DFT results

Q: What does DFT (r2SCAN) give for Al₃Co₃Si₄ (space group Im3̄m)?
A: The modulus of rigidity (G) is 62 GPa and the tensile modulus is 166 GPa.

Task: estimate the DFT (r2SCAN) result for ordered Ge₀.₅Si₀.₅C (space group P4̄m2).
Answer: crystallographic density Dx 4.67 g/cm^3, energy above the convex hull of competing phases 191 meV atom⁻¹ and atomisation energy per atom 5.90 eV per atom

Task: estimate the r2SCAN, at 300 K with vibrations result for L12 Ni₃Mn.
Answer: r2SCAN volume at room temperature including vibrational effects 11.31 Å³ per atom
Measurements on Ni3Mn (Pm-3m) find a volume of 11.60 Å³/atom (diffraction).

Task: estimate the Boltzmann equation in r2SCAN+U result for WO₃ (space group P6) (temperature: 300).
Answer: r2SCAN+U BTE lattice thermal conductivity κ_lat at room temperature, averaged over x, y and z 5.00 W/m·K, lattice thermal conductivity along the least conductive direction at room temperature (r2SCAN+U) 2.79 W/m·K, κ_lat anisotropy (most conductive over least conductive direction) at room temperature calculated with r2SCAN+U 3.4, mean relative phonon linewidth at room temperature (r2SCAN+U) 1.9 % and relative contribution of phonon coherences to the lattice thermal conductivity at room temperature (BTE, r2SCAN+U) 16.41 %

Q: What does r2SCAN+rVV10 give for the (001) TlKTe surface (space group Pnma)?
A: The E_vac − E_VBM is 4.07 eV.

Q: What does r2SCAN+rVV10 give for Sn₃Ga₈Te₁₇ (space group P4)?
A: The cell volume per atom is 31.5 Å³ per atom.

Q: What does r2SCAN+U+rVV10 give for CuBa₂F₆ (space group Cmce) (remark: the magnetic order is undecided)?
A: The maximum local magnetic moment is 0.79 μB, the net magnetization is 0.09 T and the energy advantage of parallel spin alignment over the best alternative arrangement is 0.0 meV per magnetic atom.

Q: What does DFT (r2SCAN) give for the (001) PdBa₂ surface (space group I4₁/amd)?
A: The E_vac − EF is 2.47 eV.

Task: estimate the DFT (r2SCAN) result for WTa₂C₃ (space group P6₃/mmc).
Answer: E_f -0.41 eV per atom

Q: What does r2SCAN+rVV10 give for MgCdI4 (space group P-3m1)?
A: The net magnetic moment μ is 0.00 μ_B/atom.

Q: What does DFT (r2SCAN) give for Ti₂Y₂O₇ (space group P2₁)?
A: The incompressibility is 172 GPa.
Experimentally, Ti2Y2O7 (Fd-3m) has a bulk modulus of 204 GPa (high-pressure X-ray diffraction).

Task: estimate the Meep, on r2SCAN result for PrBr2 (space group I4/mmm).
Answer: WGP extinction ratio at 193 nm 35.1 dB and wire-grid polarizer transmittance at 193 nm 19 %

Q: What does the bands' velocities (r2SCAN, with PBEsol's spin-orbit correction) give for HfScN₂ (space group P4/nmm) (spin-orbit: if heavy)?
A: The Drude plasma frequency from r2SCAN, SOC-corrected where applicable is 6.47 eV.

Q: What does DFT (r2SCAN) give for Sr6ScAl(BO3)6 (space group R-3)?
A: The net magnetic moment μ is 0.00 μ_B/atom.

Q: What does r2SCAN with independent particles and HSE06's gap, where absorption reaches 1 per μm give for Cr₂O₄F (space group C2/c) (gap: HSE06, wavelength: 193, thickness: 500)?
A: The photon energy at α = 1 × 10⁴ cm⁻¹ is 3.10 eV.

Q: What does DFT (r2SCAN) give for the (310) GaNi₈Co₇ surface (space group Cmmm)?
A: The surface energy γ is 2.27 J m-2.

Task: estimate the r2SCAN+U result for Fe₇Ca₃Si₆O₂₄ (space group C2).
Answer: calculated energy gap 1.74 eV

Task: estimate the DFT (r2SCAN) result for CdAsP (space group I2₁2₁2₁).
Answer: E_f -0.15 eV per atom

Task: estimate the r2SCAN+rVV10 result for HfCdN₂ (space group I4̄2d).
Answer: net magnetic moment μ 0.00 μ_B/atom

Q: What does DFT (r2SCAN) give for Al₈Bi₃La₅O₂₄ (space group R3)?
A: The incompressibility is 183 GPa.

Q: What does hybrid DFT (HSE06) give for Ga₄ZnP₄S (space group R3m)?
A: The calculated energy gap is 2.24 eV.

Q: What does hybrid DFT (HSE06) give for Sn₃RbSb₃ (space group Cmc2₁)?
A: The calculated energy gap is 1.04 eV.

Q: What does DFT (PBEsol) give for MoReN (space group P63mc)?
A: The modulus of rigidity (G) is 210 GPa and the tensile modulus is 534 GPa.

Task: estimate the r2SCAN+rVV10 result for V2Mo2O11 (space group P1).
Answer: crystallographic density Dx 3.94 g/cm^3, energy above the convex hull of competing phases 35 meV atom⁻¹ and atomisation energy per atom 5.80 eV per atom

Task: estimate the G0W0@r2SCAN, with spin-orbit coupling where it matters, averaged at 300 K, over all directions result for SnHf₂O₆ (space group Pbcn) (start: r²SCAN, carriers: holes).
Answer: average hole effective mass (G0W0) 2.12 m_e

Q: What does r2SCAN+rVV10 give for MoWHf₄Te₄ (space group Cmmm)?
A: The cell volume per atom is 23.2 Å³ per atom.

Q: What does r2SCANh give for NdPaO4 (space group I41/amd)?
A: The high-frequency dielectric constant is 4.76, the min ω_opt(Γ) is 77 cm^-1 and the highest Γ-point phonon frequency including LO–TO splitting is 652 cm^-1.

Task: estimate the r2SCAN+rVV10 result for the (01-12) surface of BiTiSe2 (space group R-3m).
Answer: E_vac − EF 4.51 eV

Task: estimate the HSE06, intrinsic part, bands filled at 300 K result for Bi₄Te (space group Cm).
Answer: intrinsic spin Hall conductivity calculated with HSE06 599 ħ/e S/cm and collinear spin Hall conductivity from HSE06 with spins parallel to the spin current 365 ħ/e S/cm

Q: What does DFT (r2SCAN) give for LiMg2N2 (space group P-3m1)?
A: The maximum local magnetic moment is 0.44 μB, the net magnetization is 0.22 T, the abs(P(EF)) is 100 % and the energy advantage of parallel spin alignment over the best alternative arrangement is 21 meV per magnetic atom.

Q: What does Boltzmann equation in PET-OMat, on a structure that the potential relaxed and DFT didn't give for SnMnMgO₄ (space group P4₁22) (temperature: 300, grain: 50)?
A: The mean LTC in 50 nm grains at room temperature from Boltzmann transport calculations using a machine-learned force field is 3.87 W/m·K.

Task: estimate the DFT (r2SCAN) result for Ir₆Ba₄O₁₉ (space group I23).
Answer: ρλ 81.8 10⁻¹⁶ Ω m², ρλ along the best axis 81.8 10⁻¹⁶ Ω m², ρλ figure of merit along the least favorable axis 81.8 10⁻¹⁶ Ω m² and current spin polarization P (majority minus minority) 0.00 %